First-principles data

TaRb₂F₂Br₄ [C2/m, #12] was studied in DFT (PBEsol), where its DOS near EF (about ±0.4 eV) equals 0.310 states/eV per atom.

The (10-11) surface of Mo6Cr7 [R-3m] (12.3 Å film) was studied in hybrid DFT (HSE06), where its computed band gap equals 0.00 eV.

Mn substituting for Ir (site 1 of 2) in TaIr [Pmma] (1 in 12) was studied in PET-OMat-S (machine-learned potential), where its substitution energy E_sub equals 1.32 eV.

A neutral vacancy on the Zr sublattice in Zr₆NO [R3̄, #148] (simulation box of 32 atoms) was studied in r2SCAN+rVV10, where its DOS near EF (about ±0.4 eV) equals 0.714 states/eV per atom.

A Se dopant on a Te site (site 1 of 2) in Y₈GeAs₃Te₄ [R3̄m, #166] (sublattice concentration 1/8) was studied in DFT (PBEsol), where its DOS near EF (about ±0.4 eV) equals 0.321 states/eV per atom.

Cu substituting for Mn (8-fold site) in La3Mn2Sb3O14 [R-3m] (1 in 4) was studied in CAM-B3LYP, where its computed energy gap between occupied and unoccupied states equals 3.399 eV, its total magnetic moment per cell equals 16 μB and its largest local spin magnetic moment μ_spin equals 4.404 μB.

Within DFT (PBEsol), Ir₂HfMg [P4/mmm, #123] is found to have a lowest zone-center optical phonon frequency (negative if imaginary) of 125.5 cm-1.

A (10-10) film of LaNi2Ga (about 11 Å thick (on the ordered crystal's own axes)) was studied in DFT (PBEsol), where its unit-cell parameter a equals 4.155 Å, its b lattice parameter equals 9.467 Å, its mean NN distance equals 2.480 Å and its thickness d from the bottommost to the topmost atom equals 9.352 Å.

A neutral vacancy on the S sublattice (next to 5 Cd and 1 Zn) in ordered Cd₀.₈₇₅Zn₀.₁₂₅S [Imm2, #44] (simulation box of 32 atoms) was studied in revM11, where its computed largest gap near EF equals 5.341 eV and its computed energy gap between occupied and unoccupied states equals 5.341 eV.

BeH₂ [I4̄2d, #122] was studied in PET-OMat-S (machine-learned potential), where its V/N equals 8.1 Å3/atom. Experiment gives BeH2 (Ibam) a volume of 8.09 Å³/atom (diffraction).

In₃Y₃SeS₅ [Cm, #8] was studied in PET-OMat-S (machine-learned potential) (remark: doubtful: the cells may differ in a second way, such as a distortion that only some of them made, so their differences needn't come from the stated change), where its V/N equals 27.2 Å3/atom.

GaAgMgCaSe₄ [I4̄, #82] was studied in DFT (r2SCAN), where its B0 equals 47 GPa.

Within vdW-DF-C09, Au2Cu [P-62m] is found to have a computed band gap of 0.00 eV.

Hf substituting for V in Ta2VRu5 [Pbam] (1 in 4) was studied in DFT (r2SCAN), where its unit-cell parameter a equals 5.368 Å, its b lattice parameter equals 10.38 Å, its unit-cell parameter c equals 4.249 Å, its ⟨d⟩ from the doped site to its 8 NNs equals 2.660 Å and its relative change in mean atomic volume equals 1.415 %.

An Au dopant on a Ru site (site 1 of 2) in NiRu₂PtGe₄ [Pm, #6] (12.5% Au-doped) was studied in DFT (r2SCAN) (remark: doubtful: the moment doesn't fit the electron count, so bands are partly filled on this k-mesh), where its total magnetic moment per cell equals 1.401 μB and its largest local spin magnetic moment μ_spin equals 0.348 μB.

A neutral Ag self-interstitial in AlAgO₂ [I4̄2d, #122] (simulation box of 32 atoms) was studied in AM05, where its computed largest gap near EF equals 0.360 eV and its computed energy gap between occupied and unoccupied states equals 0.000 eV. In experiments on undoped AlAgO2 (Pna21), the band gap is 2.95 eV (powder).